Q: What does HSE06 give for Cs3RbC4N4 (Fmm2)?
A: The formation energy is -0.30 eV atom⁻¹.

Task: estimate the PBEsol result for Al2B2NAs3 (Cm).
Answer: lowest zone-centre optic mode frequency (negative when imaginary) 56.29 cm^-1

Task: estimate the HSEsol result for CrB-type YGe (under biaxial strain of -0.8% in the (001) plane).
Answer: D(E) averaged from about 0.2 eV below to about 0.2 eV above EF 0.393 states/eV per atom, Fermi velocity averaged over the Fermi surface 5.751 10⁵ m/s, energy difference ΔE with respect to the unstrained lattice 1.758 meV atom⁻¹ and half-trace of the in-plane stress tensor (compression negative) -1.684 GPa

Task: estimate the r2SCAN result for Ga1 Mg2 N4 P1 (Pmn21) (under biaxial strain of -0.8% in the (001) plane).
Answer: static relative permittivity 8.5

Task: estimate the mBEEF result for C3 Mo3 Nb1 Ta2 (P3m1) (remark: doubtful: it includes the strain energy of another functional's geometry).
Answer: formation energy -0.33 eV atom⁻¹

Task: estimate the HSE06 result for Cr2 La2 O3 Se2 (I4/mmm) (same cell size and shape as La2Cr2O3S2) (remark: doubtful).
Answer: calculated band gap Eg 0.82 eV

Task: estimate the r2SCAN+rVV10 result for Se2 Te2 W1 Zr1 (P2/m).
Answer: D(E) averaged from about 0.2 eV below to about 0.2 eV above EF 0.538 states/eV per atom

Task: estimate the r2SCAN result for AlTaO4 (aluminum tantalate) (Cmmm).
Answer: V/N 10.3 Å³ per atom
Experimentally, AlTaO4 (C2/m) has a volume of 11.73 Å³/atom (diffraction).